Simulation summary

stannite-type CuZn2GaS4; HSE06 with spin-orbit coupling where it matters, at 300 K; HSE06 hole DOS mass: 1.08 m_0
ytterbium(II) bromide in Pbca, #61; a fit to the RPA's screening (on r2SCAN's bands); range-separation parameter: 1.25 Å⁻¹
enargite-type copper selenophosphate, interstitial F (F(i)); the study of a defect (r2SCAN, against HSE06's band edges); E_form (mid-gap Fermi level, growth conditions favoring the defect): 1.48 eV; interstitial formation energy at mid-gap (elemental reference): -1.78 eV
Ca8Ta11SbO38(100) surface in P2, #3; r²SCAN; surface energy σ: 1.05 J/m2
ScZr6N8 in Fm-3m, #225; r2SCAN, for its lowest face; surface energy: 1.48 J/m2; work function: 2.54 eV
AgCuCdSiTe4(112) surface in I-4, #82; r2SCAN+rVV10; surface energy σ: 0.55 J/m2
Ti4TaAl3 in P4/mmm, #123; r²SCAN; shear modulus μ: 54 GPa; elastic modulus (E): 142 GPa
TmIrO4 in P2_1/c, #14; r²SCAN (remark: 4f levels left out); calculated energy gap: 0.17 eV
RbSn3Te4 in Cmmm; r2SCAN+rVV10; total magnetic moment per atom: 0.00 Bohr magnetons per atom
Gd3Y5O12 in P1, #1, interstitial C (C(i)); r²SCAN; total magnetic moment of the cell with one extra C atom relative to the pristine cell: 0.00 μB
TaVO5 in Pnma, #62; r²SCAN; mean atomic volume: 16.4 Å^3/atom; vs measured: volume = 16.19 Å³/atom (diffraction)
Ca3Ir in Pnma, #62; r²SCAN; mean atomic volume: 28.8 Å^3/atom
SrAs2 in P2_1/m, #11; r2SCAN+rVV10; total magnetic moment per atom: 0.00 Bohr magnetons per atom
Co4ZnSi3 in R3; r²SCAN; E_f: -0.34 eV atom⁻¹
KSn3As3 in Pnma, #62; HSE06; total magnetic moment per atom: 0.00 Bohr magnetons per atom
alpha-lithium gallate; HSE06; E_f: -2.05 eV atom⁻¹